{"compound": "Ag₃AsO₄ (trisilver arsenate)", "space_group": "P4̄3n, No. 218", "system": "-3% (001) biaxial strain", "method": "PBEsol", "average volume per atom [Å³ per atom]": 13.9, "lab value": "unstrained Ag3AsO4 (P-43n): volume 14.31 Å³/atom (diffraction)"}
{"compound": "HfGeO₄ (hafnium germanate)", "space_group": "I4₁/amd, No. 141", "method": "HSE06", "formation energy [eV per atom]": -2.67}
{"compound": "La₆GeTe₃S₂", "space_group": "C2/m, No. 12", "system": "+2.4% strain applied along the [010] axis", "method": "LDA", "DOS within ~0.4 eV of E_F [states/eV per atom]": 0.439}
{"compound": "PbSrH₂O₂ClBr", "space_group": "P3m1, No. 156", "method": "PBEsol", "average volume per atom [Å³ per atom]": 18.9}
{"compound": "Ruddlesden–Popper V₂Sr₃O₇", "space_group": "I4/mmm, No. 139", "system": "+2.4% strain applied along the [100] axis", "method": "PBEsol", "DOS within ~0.4 eV of E_F [states/eV per atom]": 0.315, "largest atomic spin magnetic moment [Bohr magnetons]": 0.010, "spin polarisation near the Fermi level [%]": 1.84}
{"compound": "ZnNi", "space_group": "Pm3̄m, No. 221", "system": "constrained to the NiNb lattice", "method": "OFR2", "net spin moment [Bohr magnetons per atom]": 0.00}
{"compound": "Al₂ScInN₄", "space_group": "I4̄m2, No. 119", "method": "v2-sregTM", "electron band mass [m_e]": 0.51}
{"compound": "CuKF₆", "space_group": "R3̄, No. 148", "method": "LDA", "formation energy [eV per atom]": -1.78}
{"compound": "HgCdMgTe₃", "space_group": "C222₁, No. 20", "method": "r2SCAN", "bulk elastic modulus [GPa]": 39}
{"compound": "SnTiMoS₆", "space_group": "P3m1, No. 156", "method": "LDA", "DOS within ~0.2 eV of E_F [states/eV per atom]": 0.221}
{"compound": "C₁₈H₁₆N₂O₄", "space_group": "P1̄, No. 2", "system": "P = 4.5 GPa", "method": "HISS", "electron band mass [m_e]": 2.29}
{"compound": "Co₂SrBaO₆", "space_group": "P4/mmm, No. 123", "system": "P4/mmm before relaxation", "method": "AM05", "computed E_gap [eV]": 0.00}
{"compound": "CoCr₃", "space_group": "Cmcm, No. 63", "method": "PET-OMat-S (machine-learned potential)", "remark": "without LO-TO splitting", "ω_max(Γ) [cm-1]": 316}
{"compound": "HfO₂ (hafnium(IV) oxide)", "space_group": "Pbcn, No. 60", "system": "-0.75% strain applied along the [001] axis", "method": "G0W0+BSE", "refractive index at 589 nm including excitonic effects": 2.140, "lab value": "unstrained HfO2 (phase not stated): refractive index 2.122 (at 589 nm)"}
{"compound": "Al₂MoTi₃", "space_group": "P4/mmm, No. 123", "system": "P = 2 GPa", "method": "HSE06", "remark": "doubtful: the run may have ended in a false, metastable or unconverged electronic or spin state", "DOS within ~0.2 eV of E_F [states/eV per atom]": 0.333}
{"compound": "HgBaSi", "space_group": "P6₃/mmc, No. 194", "method": "MACE-MPA-0 (machine-learned potential)", "remark": "without LO-TO splitting", "ω_max(Γ) [cm-1]": 203}
{"compound": "CuN₃ (cuprous azide)", "space_group": "I4₁/amd, No. 141", "system": "P = 8 GPa", "method": "r2SCAN+rVV10", "computed minimum direct band gap [eV]": 1.035, "lab value": "CuN3 (I41/a) at ambient pressure: band gap 4.17 eV"}
{"compound": "RhFeMnGe", "space_group": "F4̄3m, No. 216", "method": "r2SCAN", "net spin moment [Bohr magnetons per atom]": 1.05}
{"compound": "Zn₂AuCa₂", "space_group": "Immm, No. 71", "method": "PET-OMat-S (machine-learned potential)", "remark": "without LO-TO splitting", "ω_max(Γ) [cm-1]": 194}
{"compound": "FeRe₃Hf₂", "space_group": "R3̄m, No. 166", "method": "MACE-MPA-0 (machine-learned potential)", "remark": "without LO-TO splitting", "ω_max(Γ) [cm-1]": 300}
{"compound": "SnHf₂S₄Se₂", "space_group": "P3m1, No. 156", "system": "P = 1 GPa", "method": "rev-vdW-DF2", "computed E_gap [eV]": 0.43}
{"compound": "InN (indium mononitride)", "space_group": "P4₂/mnm, No. 136", "method": "HSEsol", "electron band mass [m_e]": 0.07, "lab value": "InN (phase not stated): electron mass 0.07 m_e (Γ conduction band minimum)"}
{"compound": "KScIn2Br6", "space_group": "R3", "system": "R3 order with 100% unlike pairs", "method": "PBEsol", "average volume per atom [Å³ per atom]": 34.7}
{"compound": "Sn₂GeSiP₄", "space_group": "I4̄, No. 82", "method": "HSE06", "computed E_gap [eV]": 0.00}